First-principles data

At the r2SCAN+rVV10 level, ZnGeTeO6 (P42nm) shows a formation energy of -1.51 eV/atom.
At the r2SCAN level, Pt₃Au (#166) shows a formation energy of 0.03 eV/atom.
According to r2SCAN, monoclinic lithium manganese dioxide has a formation energy of -2.19 eV/atom. When LiMnO2 (Pmmn) is measured, the formation enthalpy is -839.4 kJ/mol (powder, 300 K).
At the r2SCAN level, Ti2SiC (P63/mmc) shows a formation energy of -0.86 eV/atom.
According to r2SCAN, Sc₃Mg₃Pt₂ (#189) has a formation energy of -0.72 eV/atom.
At the r2SCAN level, ScNbNi₆ (#194) shows a formation energy of -0.37 eV/atom.
At the PBEsol level, La₃AgSn₃ (#12) shows a formation energy of -0.74 eV/atom.
At the HSE06 level, scheelite-type lanthanum orthoarsenate shows a formation energy of -2.48 eV/atom. Experiment gives LaAsO4 (P21/c) a formation enthalpy of -1556.9 kJ/mol (298 K).
According to r2SCAN, V₅Se₄ (#87) (spin-restricted) has a formation energy of -0.73 eV/atom.
At the r2SCAN level, Y3Si3O10F (P21/c) shows a formation energy of -3.56 eV/atom.
At the r2SCAN level, Pm₁₅LuSe₈O₄₈ (#1) shows a formation energy of -2.50 eV/atom.
At the r2SCAN+rVV10 level, Er₂MgSe₄ spinel shows a formation energy of -1.98 eV/atom.
According to r2SCAN, Ti₅Sn₂C₃ (#166) (spin-restricted) has a formation energy of -0.86 eV/atom.
According to r2SCAN, RbNa₈Ag₄ (#139) has a formation energy of 0.03 eV/atom.
At the r2SCAN level, La₁₇TiSn₆O₃₆ (#1) shows a formation energy of -3.10 eV/atom.
At the r2SCAN level, hexagonal barium metatitanate (#194) shows a formation energy of -3.41 eV/atom. In the lab, BaTiO3 (P4mm) shows a formation enthalpy of -1660 kJ/mol (298 K, Barin's thermochemical tables).
At the r2SCAN+rVV10 level, CaMn2Sb2 (P-3m1) shows a formation energy of -0.62 eV/atom.
According to HSE06, tetragonal dysprosium orthoniobate has a formation energy of -3.30 eV/atom.
At the r2SCAN level, Pd₅Zn₂Al (#55) shows a formation energy of -0.65 eV/atom.
At the r2SCANh level, CdAlSbSe (R3m) shows a formation energy of -0.59 eV/atom.
At the HSE06 level, cadmium thiogermanate (Cd₄GeS₆) (#9) shows a formation energy of -0.66 eV/atom.
According to r2SCAN, KAuHg (Pnma) has a formation energy of -0.34 eV/atom.
At the r2SCAN level, Cd₂Zn₂TeSe₃ (#5) shows a formation energy of -0.73 eV/atom.
At the r2SCAN+rVV10 level, Sr₂ZnMoO₆ (#87) shows a formation energy of -2.65 eV/atom.